GaTlCs₂F₆ in Fm3̄m by r²SCAN => volume 19 Å³/atom
FeKP in P4/nmm by r²SCAN => volume 27 Å³/atom
LiFe2F6 in P42/mnm by r2SCAN+rVV10 => volume 11 Å³/atom; vs experiment: LiFe2F6 (P42nm): volume 11.34 Å³/atom (diffraction)
Li2SrTiSe4 in Fddd by GGA-PBE => volume 25 Å³/atom
Ba₂GeS₄ in Ama2 by GGA-PBE => volume 30 Å³/atom; vs experiment: Ba2GeS4 (Pnma): volume 26.92 Å³/atom (diffraction)
NiNb₄Si in P4/nbm, nonmagnetic calculation by r²SCAN => volume 16 Å³/atom
PdNiCs₂F₆ in P4/mmm by r2SCAN+U => volume 16 Å³/atom
CsMgAlF6 in Imma by r2SCAN0 => volume 14 Å³/atom